## TaTiWMo (Pmmn), -1.5% uniaxial strain along [100]
MACE-MPA-0 (machine-learned potential) results
volume per atom: 16 Å³/atom

## Ti4VN5 (Immm, orthorhombic)
vdW-DF2 results
formation energy per atom: -1.8 eV per atom

## LiAgCl2 (R-3m, rhombohedral)
SevenNet-0 (machine-learned potential) results
elastic constant C11: 23.11 GPa
elastic constant C12: 10.01 GPa
elastic constant C13: 17.24 GPa
elastic constant C33: 101.3 GPa
elastic constant C44: -2.29 GPa

## LaZr3Si4 (Pm, monoclinic), (001)-plane biaxial strain: -0.75%
GGA-PBE results
DOS near E_F (about ±0.2 eV): 0.456 states/eV per atom
E_strain: 1.302 meV per atom
mean biaxial stress (tension positive): -1.416 GPa

## rock-salt ZnO (Fm-3m)
PET-MAD-S 1.6+D3(BJ) (machine-learned potential) results
volume per atom: 10 Å³/atom
measured: ZnO (P63mc): volume 11.90 Å³/atom (293 K, diffraction)

## BaS (P63/mmc), +1.6% uniaxial strain along [1-100]
PET-OMat-S (machine-learned potential) results
volume per atom: 34 Å³/atom
measured: unstrained BaS (Fm-3m): volume 32.58 Å³/atom (diffraction)

## ordered Hf0.5Zr0.5O2 (P-4m2, tetragonal)
HSE06@PBE results
computed bandgap: 6.3 eV

## Li2CdGe (Fm-3m, cubic)
r²SCAN results
formation energy per atom: -0.3 eV per atom